Calculated properties

crystal & space group & case & method & result & expt. \\
\hline
trigonal Cs₂YLuS₄ & P3̄m1 & - & PBEsol & C33 94.64 GPa; C44 26.56 GPa; Poisson's ratio (Hill) 0.249; polycrystalline longitudinal sound velocity 4.090 km/s; polycrystalline shear wave velocity 2.364 km/s; Debye temperature derived from elastic moduli 259.6 K & - \\
Ti4MoAl3 & I4/mmm & - & PBEsol & lowest q = 0 optical phonon frequency ν_opt (minus sign if imaginary) 147.5 cm⁻¹; basal-plane resistivity due to electron-phonon scattering at room temperature 91.70 uOhm cm; c-axis electron-phonon resistivity at room temperature 108.3 uOhm cm; e-ph coupling constant 0.452; electron mean free path λ (300 K) 2.479 nm & - \\
rhombohedral BaS₂O₆ & R3 & - & r²SCAN+D3(BJ) & D_calc 2.826 g/cm³; mean nearest-neighbour distance 1.598 Å; cell length a 6.205 Å; average distance from the Ba site to its 6 nearest neighbors 2.713 Å & - \\
tetragonal LaZn₃Al & I4mm & - & MACE-MPA-0 (machine-learned potential) & mean atomic volume 20.3 Å3/atom & - \\
BaNb2O6 & C2/m & -1.6% uniaxial strain along [001] & HISS+SOC & theoretical VBM–CBM gap 5.82 eV & unstrained BaNb2O6 (C2221): band gap 3.77 eV (powder, diffuse reflectance) \\
monoclinic Fr₆H₂BrCl₃ & Cm & - & HSE06 & mean atomic volume 43.9 Å3/atom & - \\
tetragonal Mg₂SiSe₄ & I4̄2m & - & r²SCAN+D4 & theoretical VBM–CBM gap 3.29 eV & - \\
hexagonal AgCuCo₂O₄ & P6̄m2 & - & PET-OMat-S (machine-learned potential) & lowest q = 0 optical phonon frequency ν_opt (minus sign if imaginary) 45.04 cm⁻¹ & - \\
TlPF6 & R-3m & - & mBJ & theoretical VBM–CBM gap 8.07 eV & - \\
Na3Cd2Cl7 & I4/mmm & - & HSE06 & theoretical smallest valence-to-conduction band gap at the same k-point 4.047 eV & - \\
orthorhombic Li₂H₄O₂BrI & Pmm2 & +0.5% uniaxial strain along [001] & LDA & theoretical VBM–CBM gap 3.85 eV & - \\
trigonal Al₈N₅P₃ & P3m1 & - & r2SCAN & density of electronic states g(E) within roughly 0.4 eV on either side of the Fermi level 0.041 states/eV per atom & - \\
tetragonal NbTiSi & I4/mmm & - & r2SCAN & D_calc 5.936 g/cm³; mean nearest-neighbour distance 2.620 Å; cell length a 3.624 Å; lattice constant c 14.38 Å; average distance from the Nb site to its 5 nearest neighbors 2.652 Å & - \\
tetragonal CsKLi₂S₂ & P4mm & - & LDA & mean atomic volume 22.4 Å3/atom & - \\
orthorhombic Na₆TePo₂ & Immm & - & PET-MAD-S 1.6 (machine-learned potential) & ΔEf -1.04 eV/atom & - \\
Rb2SeCl6 & Fm-3m & - & PBEsol & theoretical smallest valence-to-conduction band gap at the same k-point 2.689 eV & - \\